Compound	Space group	measured	Functional	Result
C4H4BrCsN2O3	P21/c	-	r2SCAN+rVV10	calculated minimum direct band gap 3.54 eV
rhombohedral Mn2InTaO6	R3	-	HSE06	calculated minimum direct band gap 3.78 eV; bandgap calculated with spin–orbit coupling (SOC) 3.70 eV
Cs2RbAlSb2	Ibam	-	r2SCAN+rVV10	calculated minimum direct band gap 1.07 eV; bandgap calculated with spin–orbit coupling (SOC) 1.05 eV
orthorhombic RbMgCrF6	Imma	-	r2SCAN+U	calculated minimum direct band gap 3.39 eV
Sr2YFe2AlO7	Ima2	-	HSE06	calculated minimum direct band gap 2.47 eV
monoclinic Rb2Cu2ZrSe4	C2/m	-	HSE06	calculated minimum direct band gap 0.45 eV; bandgap calculated with spin–orbit coupling (SOC) 0.43 eV; calculated SOC-corrected minimum direct gap 0.43 eV
MgHgCd2S4	I-42m	-	HSE06	calculated minimum direct band gap 2.21 eV; bandgap calculated with spin–orbit coupling (SOC) 2.20 eV; calculated SOC-corrected minimum direct gap 2.20 eV
monoclinic KNaZnTe2	C2/c	-	HSE06	calculated minimum direct band gap 2.67 eV; bandgap calculated with spin–orbit coupling (SOC) 2.48 eV; calculated SOC-corrected minimum direct gap 2.48 eV
SrSb2F12	P-1	-	HSE06	calculated minimum direct band gap 7.24 eV; bandgap calculated with spin–orbit coupling (SOC) 7.24 eV; calculated SOC-corrected minimum direct gap 7.24 eV
monoclinic RbHS3	P2_1	-	HSE06	calculated minimum direct band gap 2.98 eV; bandgap calculated with spin–orbit coupling (SOC) 2.98 eV
Cm4TiO4Se4	C2/m	-	HSE06	calculated minimum direct band gap 1.32 eV; bandgap calculated with spin–orbit coupling (SOC) 1.18 eV
triclinic C12H18O5	P-1	-	HSE06	calculated minimum direct band gap 4.43 eV; bandgap calculated with spin–orbit coupling (SOC) 4.44 eV
trigonal Li2RuBr6	P-31m	-	r2SCAN+rVV10	calculated minimum direct band gap 0.24 eV
orthorhombic ordered Ga0.25Al0.75N	Pmn2_1	Ga0.25Al0.75N (alloy, wurtzite, P63mc): band gap 5.25 eV (film, 300 K, deep-UV photoluminescence); Ga0.25Al0.75N (alloy, P63mc): band gap 5.2 eV (film, doped, 295 K, photoluminescence)	HSE06	calculated minimum direct band gap 4.96 eV; bandgap calculated with spin–orbit coupling (SOC) 4.96 eV
BiPdSbO6	P-31c	-	HSE06	calculated minimum direct band gap 2.44 eV; bandgap calculated with spin–orbit coupling (SOC) 2.10 eV; calculated SOC-corrected minimum direct gap 2.29 eV
orthorhombic Cs2CO3 (cesium carbonate)	Pnma	-	HSE06	calculated minimum direct band gap 4.78 eV; bandgap calculated with spin–orbit coupling (SOC) 4.78 eV
monoclinic C17H16O4S2	C2/c	-	HSE06	calculated minimum direct band gap 3.66 eV; bandgap calculated with spin–orbit coupling (SOC) 3.62 eV
La2NiO4	I4/mmm	-	HSE06	calculated minimum direct band gap 3.13 eV
cubic CaCu3Ga2Sb2O12	Pn-3	-	HSE06	calculated minimum direct band gap 3.60 eV; bandgap calculated with spin–orbit coupling (SOC) 3.57 eV
orthorhombic K2HBO2	Cmc2_1	-	HSE06	calculated minimum direct band gap 6.24 eV; bandgap calculated with spin–orbit coupling (SOC) 6.17 eV
BaCaZnS3	Cmcm	-	HSE06	calculated minimum direct band gap 3.29 eV; bandgap calculated with spin–orbit coupling (SOC) 3.11 eV
triclinic C10H22Cl2CuN2O8S2	P-1	-	HSE06	calculated minimum direct band gap 3.81 eV
tetragonal Rb7O2Br3	I4/mmm	-	HSE06	calculated minimum direct band gap 1.70 eV; bandgap calculated with spin–orbit coupling (SOC) 1.70 eV
orthorhombic SrMn6O11	Cmc2_1	-	HSE06	calculated minimum direct band gap 1.65 eV
monoclinic Na2CaZrO4	P2/m	-	HSE06	calculated minimum direct band gap 5.10 eV; bandgap calculated with spin–orbit coupling (SOC) 5.10 eV
tetragonal CoSO4 (cobalt sulfate)	I-4	-	HSE06	calculated minimum direct band gap 5.32 eV
AgAuTeS3	P21/m	-	HSE06	calculated minimum direct band gap 1.36 eV; bandgap calculated with spin–orbit coupling (SOC) 0.52 eV; calculated SOC-corrected minimum direct gap 1.37 eV
monoclinic CaFe3O(PO4)3	P2_1/m	-	HSE06	calculated minimum direct band gap 3.41 eV
Ag3CuI4	I-42m	-	HSE06	calculated minimum direct band gap 2.43 eV; bandgap calculated with spin–orbit coupling (SOC) 2.18 eV; calculated SOC-corrected minimum direct gap 2.18 eV
orthorhombic ordered Rb0.75Na0.25Br	Cmmm	-	HSE06	calculated minimum direct band gap 5.32 eV; bandgap calculated with spin–orbit coupling (SOC) 5.15 eV; calculated SOC-corrected minimum direct gap 5.15 eV
rhombohedral Ag4CuCl5	R3m	-	HSE06	calculated minimum direct band gap 1.83 eV; bandgap calculated with spin–orbit coupling (SOC) 1.78 eV
orthorhombic FeSeS	Pmn2_1	-	HSE06	calculated minimum direct band gap 2.30 eV; bandgap calculated with spin–orbit coupling (SOC) 1.85 eV